Calculated properties

Task: estimate the DFT (r2SCAN) result for CoNiTiW (space group Pmmm, #47).
Answer: lattice constant a 3.610 Å, lattice constant b 3.668 Å, lattice constant c 3.889 Å, density 11.26 g/cm³, mean distance to the nearest neighbour 2.574 Å and mean distance from Ni to its 12 nearest neighbours 2.633 Å

Task: estimate the r²SCAN+D3(BJ)-ATM result for a sheet of Pd3S8V2 (space group P-3m1, #164) (layer count 3).
Answer: cleavage energy 0.4 J/m²

Q: What does SOGGA give for a neutral Ni vacancy (site 3 of 3) in Fe2CoNi5 (space group Pbam) (32-atom cell)?
A: The density of states within about 0.4 eV of the Fermi level is 0.854 states/eV per atom, the spin polarisation near the Fermi level is -53.25 %, the net spin moment of the cell is 40.74 μB and the largest spin moment on one atom is 2.852 μB.

Task: estimate the hybrid DFT (HSE06) result for Ti_{Al}^{×} in AlTi2 (space group P63/mmc, #194) (36-atom cell, Al-rich growth conditions) (remark: doubtful: it includes the strain energy of another functional's geometry).
Answer: formation energy 2.0 eV

Q: What does DFT (r2SCAN) give for a neutral Ca-on-Rh antisite in Ca2RhIn3 (space group R-3m) (24-atom cell)?
A: The density of states within about 0.4 eV of the Fermi level is 0.473 states/eV per atom.

Task: estimate the PET-OMAD-S (machine-learned potential) result for the (10-10) Ga2RhSr6 surface (space group P-62m, #189) (22.9 Å thin film).
Answer: surface energy 0.4 J/m²

Q: What does hybrid DFT (HSE06) give for Bi_{i}^{×} in double perovskite BiCl6Cs2Na (30-atom supercell)?
A: The calculated widest gap near the Fermi level is 2.471 eV and the calculated gap between filled and empty levels is 0.000 eV.
When undoped BiCl6Cs2Na (Fm-3m) is measured, the optical gap is 3.42 eV (UV-vis absorption).

Task: estimate the hybrid DFT (HSE06) result for a (110) film of AlCo2Mn (about 10 Å thick, with silicon in place of the outermost aluminum).
Answer: density of states within about 0.2 eV of the Fermi level 0.357 states/eV per atom, spin polarisation near the Fermi level -2.25 % and largest spin moment on one atom 3.935 μB

Task: estimate the r²SCAN+SOC result for Si_{B}^{×} in T2-B2SiTa5 (space group I4/mcm, #140) (32-atom supercell, referenced to the pure elements) (remark: doubtful: it includes the strain energy of another functional's geometry).
Answer: formation energy 0.5 eV

Q: What does HISS give for the (11-20) Ge2NiPdPt2 surface (space group P3m1, #156) (4.0 Å thin film)?
A: The density of states within about 0.2 eV of the Fermi level is 0.245 states/eV per atom.

Q: What does DFT (r2SCAN) give for Ge substituting for Cu in Ba2CuO3 (space group Immm) (1 in 5)?
A: The substitution energy is -0.9 eV.

Task: estimate the DFT (PBEsol) result for V_{Cd}^{×} (site 2 of 2) in Cd2S3Zn (space group Pmn21, #31) (24-atom supercell, referenced to the pure elements) (remark: doubtful).
Answer: formation energy 3.9 eV

Q: What does DFT (r2SCAN) give for F3HMgRb2 (space group Immm, #71)?
A: The electron effective mass is 0.75 electron masses.

Task: estimate the DFT (PBEsol) result for the (110) ordered NaCl0.8Br0.2 surface (space group C2/m, #12) (7.6 Å thin film).
Answer: electron affinity 2.1 eV

Task: estimate the r²SCAN+SOC result for Fe (space group R-3m, #166).
Answer: density of states within about 0.2 eV of the Fermi level 1.257 states/eV per atom

Q: What does hybrid DFT (HSE06) give for Zn_{Ta} in wolframite-type GaO4Ta (1 out of 4) (remark: doubtful: it includes the strain energy of another functional's geometry)?
A: The substitution energy is 12.0 eV.

Task: estimate the DFT (r2SCAN) result for the (100) Au4Pd2Sr surface (space group I4/mmm, #139) (3.5 Å thin film).
Answer: surface energy 1.3 J/m²

Task: estimate the DFT (PBEsol) result for RbK2V3Cl18 (space group Imm2).
Answer: mean distance from Rb to its 12 nearest neighbours 3.450 Å

Q: What does DFT (PBEsol) give for Bi_{Sn} in RhSnZr (space group P-62c, #190) (1 out of 12)?
A: The substitution energy is 0.9 eV.

Task: estimate the DFT (PBEsol) result for In4NiSr (space group Cmcm, #63).
Answer: calculated band gap 0.0 eV

Q: What does OFR2 give for Se_{i}^{×} in Cd5Se6Zn (space group P3m1, #156) (36-atom supercell, referenced to the pure elements) (remark: doubtful: it includes the strain energy of another functional's geometry)?
A: The formation energy is 0.7 eV.

Q: What does DFT (PBEsol) give for the (100) Fe2Se2Tl surface (space group I4/mmm, #139) (3.6 Å thin film)?
A: The magnetic moment is 1.1 μB per atom.

Q: What does MGGAC give for ordered In0.2Al0.8N (space group I-4, #82)?
A: The calculated smallest direct gap is 3.790 eV.
As measured, In0.2Al0.8N (alloy, P63mc) has a band gap of 4.24 eV (film, along c, 300 K, spectroscopic ellipsometry).

Task: estimate the DFT (r2SCAN) result for the (11-20) As2BaHf surface (space group R-3m, #166) (6.0 Å thin film).
Answer: surface energy 0.9 J/m²

Task: estimate the PBEsol+DMFT result for a (100) film of CoGeSm (about 11 Å thick, with tin in place of the outermost germanium).
Answer: largest lasting moment of a d shell in the paramagnet 0.206 μB, largest instantaneous moment of a d shell 1.461 μB and mass enhancement of the quasiparticles 1.240

Q: What does DFT (r2SCAN) give for V_{Te}^{×} (site 1 of 4) in Ge5SnTe6 (space group Pm, #6) (24-atom supercell, referenced to the pure elements)?
A: The formation energy is 1.7 eV.

Q: What does LAK give for the (001) AsGaNa surface (space group C2/m, #12) (14.2 Å thin film) (remark: doubtful: it includes the strain energy of another functional's geometry)?
A: The surface energy is 0.3 J/m².

Q: What does DFT-LDA give for a vanadium dopant on a Mo site in MoS8TiW2 (space group P3m1, #156) (1 out of 4) (remark: doubtful: it includes the strain energy of another functional's geometry)?
A: The substitution energy is 0.1 eV.

Task: estimate the MS0 result for the (110) surface of TaN (space group I41md) (13.3 Å film).
Answer: electron affinity 2.6 eV

Task: estimate the SG4 result for AsLa4Te3 (space group R-3m, #166).
Answer: density of states within about 0.2 eV of the Fermi level 0.546 states/eV per atom

Q: What does DFT-LDA give for ordered Ba4RhAs0.5P0.5 (space group P-1, #2) (remark: doubtful: it includes the strain energy of another functional's geometry)?
A: The energy of mixing from Ba4RhP and Ba4RhAs in the C2/m structure is -0.619 meV/atom.

Task: estimate the hybrid DFT (HSE06) result for Al5GaP3Sb3 (space group Pmm2, #25).
Answer: calculated widest gap near the Fermi level 0.782 eV and calculated gap between filled and empty levels 0.782 eV